DFT results

TiNiSi2 (P4/nmm) was studied in DFT-PBEsol (remark: without LO-TO splitting), where its maximum zone-center phonon frequency (no LO-TO splitting) equals 394 cm-1.

Hf2S3Te (Pm) was studied in r2SCAN+D3(BJ), where its lattice parameter along the a axis equals 6.303 angstrom, its unit cell dimension b equals 3.711 angstrom, its lattice constant c equals 6.414 angstrom, its mass density equals 6.428 g/cc, its average nearest-neighbor distance ⟨dNN⟩ equals 2.591 angstrom and its conventional unit cell angle β equals 90.71 °.

TiAlCo2 (P4/mmm) was studied in DFT (LDA) (remark: doubtful: it includes the strain energy of another functional's geometry), where its energy of mixing ΔE_mix (reference states: TiCo and AlCo, both in space group Pm-3m) equals -60.71 meV/atom.

Within optPBE-vdW, Rh3CoGa2 (P2/m) is found to have a net magnetic moment μ of 0.45 Bohr magnetons per atom.

Within MS-PBEl, cubic V3Si (-1% uniaxial strain parallel to [110]) is found to have an electronic DOS in a window of about ±0.2 eV centered on the Fermi energy of 1.458 states/eV per atom, an energy relative to the unstrained structure of 0.123 meV/atom and an applied uniaxial stress (σ > 0 for tension) of -1.052 GPa.

Within DFT-HSE06, Ba2Sc2P2O (I4/mmm) is found to have a theoretical energy gap of 0.00 eV.

PbGe4SiN8 (R3m) was studied in BLYP, where its theoretical minimum direct band gap equals 0.874 eV.

Heusler TiFe2Sn (Fm-3m) was studied in DFT-HSE06 (remark: without LO-TO splitting), where its maximum zone-center phonon frequency (no LO-TO splitting) equals 294 cm-1.

Within DFT-HSE06, Rb3SbSe4 (I-43m) is found to have an E_f of -0.96 eV/atom.

BSeF (R3m) was studied in rev-vdW-DF2, where its G_Hill equals 24.90 GPa, its Hill-averaged Young's modulus equals 60.17 GPa, its second-order elastic constant C11 equals 158.3 GPa, its second-order elastic constant C12 equals 23.33 GPa and its second-order elastic constant C13 equals 4.13 GPa.

Experiment gives WO2 (P21/c) a volume of 11.09 Å³/atom (diffraction). Within optB88-vdW, WO2 (Fm-3m) is found to have a V/N of 10.0 Å³ per atom.

Rh4GaAlSn2 (Pmmm) was studied in DFT-r2SCAN, where its θD from the mean sound velocity equals 324.6 K.

Within PET-OMat-S (machine-learned potential), PtGe2 (Pnnm) is found to have an E_f of -0.35 eV/atom.

Zr3TaV4Ge4 (I4mm) was studied in rev-vdW-DF2, where its E_f equals -0.57 eV/atom.

Within DFT-HSE06, KIrS2 (P-3m1) is found to have an electron effective mass m* of 0.43 m0.

Within DFT-HSE06, Ti2SiC (P4/mmm) (-1% uniaxial strain parallel to [100]) is found to have a theoretical energy gap of 0.00 eV.

Within DFT-PBEsol, Hg2ZnSe2Te (I-4m2) is found to have a V/N of 28.2 Å³ per atom.

Within vdW-DF2, CoPSe (P2_13) (remark: without LO-TO splitting) is found to have a maximum zone-center phonon frequency (no LO-TO splitting) of 352 cm-1.

Within PBEsol+SOC, MgZrAuZn (F-43m) (remark: without LO-TO splitting) is found to have a maximum zone-center phonon frequency (no LO-TO splitting) of 250 cm-1.

Within r2SCAN+rVV10, Mg2ScTaO6 (R3) (+1.5% biaxial strain in the (0001) plane) is found to have a theoretical energy gap of 4.95 eV.

Within mBJ, Cd3ZnTe3S (Pmm2) is found to have a theoretical energy gap of 1.53 eV.

Measurements on RuSb2 (Pnnm) find a volume of 21.05 Å³/atom (diffraction). marcasite-type RuSb2 (Pnnm) was studied in DFT-HSE06, where its V/N equals 21.0 Å³ per atom.

Pb3Ta2O8 (R-3m) was studied in DFT-HSE06, where its V/N equals 16.4 Å³ per atom.

Cr3Bi2 (R-3m) was studied in PET-OMat-S (machine-learned potential), where its second-order elastic constant C44 equals 32.56 GPa, its Poisson's ratio (Voigt–Reuss–Hill average) equals 0.316, its longitudinal acoustic velocity (polycrystalline average) equals 3.219 km/s, its S-wave velocity of the polycrystalline material equals 1.668 km/s and its θD from the mean sound velocity equals 209.2 K.